Calculated properties

Mn2CoSi3 (space group Cmmm)
functional: OFR2
magnetization M: 0.00 μB per atom

CsMnF6 (space group R-3m), on the lattice of CsReF6
functional: DFT (r2SCAN)
magnetization M: 0.25 μB per atom

TiCo4Al3 (space group I4/mmm), at 12 GPa
functional: AM05
magnetization M: 0.01 μB per atom

Pb4CoMn3Y2 (space group P-4m2, no. 115)
functional: TM
remark: not the ground state; doubtful
magnetization M: 0.45 μB per atom

ilmenite NiTiO3 (space group R-3)
functional: mBJ
magnetization M: 0.40 μB per atom
observed: saturation moment per atom 0.446 μB (in a saturating field, 1.5 K, pulsed-field magnetisation)

Cu2PuSi2 (space group I4/mmm, no. 139)
functional: r2SCAN+SOC
magnetization M: 0.00 μB per atom

NiF2 (nickel difluoride) (space group Pa-3, no. 205), fixed PdF2 cell
functional: DFT (r2SCAN)
magnetization M: 0.67 μB per atom

NiAg2GeSe4 (space group I-4, no. 82), ferromagnetic order
functional: HISS
magnetization M: 0.25 μB per atom

Pt6NiFe (space group I4/mmm, no. 139)
functional: DFT (LDA)
magnetization M: 0.71 μB per atom

FeKO3 (space group Pm-3m, no. 221), moments aligned in the same direction
functional: DFT-PBEsol
magnetization M: 0.79 μB per atom

Fe3CoPtNi7 (space group Pmmm)
functional: DFT-PBEsol
magnetization M: 1.26 μB per atom

tetragonal V2ZnO4
functional: AM05
magnetization M: 0.00 μB per atom

MnLi2SiSe4 (space group I-4, no. 82)
functional: PBEsol+U
magnetization M: 0.00 μB per atom

HoTeH (space group P-6m2, no. 187)
functional: DFT (r2SCAN)
remark: not the ground state
magnetization M: 1.30 μB per atom

Cr2VNb2N5 (space group P1), Cm order
functional: HISS
magnetization M: 0.68 μB per atom

Co7Mn6 (space group R-3m, no. 166)
functional: DFT (r2SCAN)
magnetization M: 2.32 μB per atom

CoPtF6 (space group R-3)
functional: B3LYP
magnetization M: 0.38 μB per atom

CoIrRu4 (space group P3m1, no. 156), [11-20] axis strained by -2.4%, remaining dimensions unchanged
functional: BEEF-vdW
magnetization M: 0.24 μB per atom

Ca2VO4 (space group Pbam), spins alternating (010) planes
functional: LDA+U
magnetization M: 0.00 μB per atom

AlFeCu2O4 (space group P-3m1, no. 164)
functional: MS-B86bl
magnetization M: 0.12 μB per atom

Co3Mn2Si (space group Cmmm, no. 65)
functional: BEEF-vdW
magnetization M: 1.50 μB per atom

Ni7Mn (space group P-6m2, no. 187)
functional: hybrid DFT (HSE06)
magnetization M: 1.18 μB per atom

Fe2Pt5Ni3 (space group C2/m), +2% uniaxial strain along [010], other dimensions held
functional: DFT-PBEsol
magnetization M: 0.96 μB per atom

MnNa2SiSe4 (space group P-4, no. 81), (100) biaxial strain, ε = +1%
functional: optB88-vdW
magnetization M: 0.00 μB per atom